Cu2WS4 (P-42m): calculated and measured properties

Lattice constant a
- calculated, PBE+D3(BJ): 5.379 Å
- experiment: 5.424 Å (powder, X-ray diffraction)
- experiment: 5.415 Å (powder XRD)

Lattice constant c
- calculated, PBE+D3(BJ): 5.065 Å
- experiment: 5.234 Å (powder, X-ray diffraction)
- experiment: 5.255 Å (powder XRD)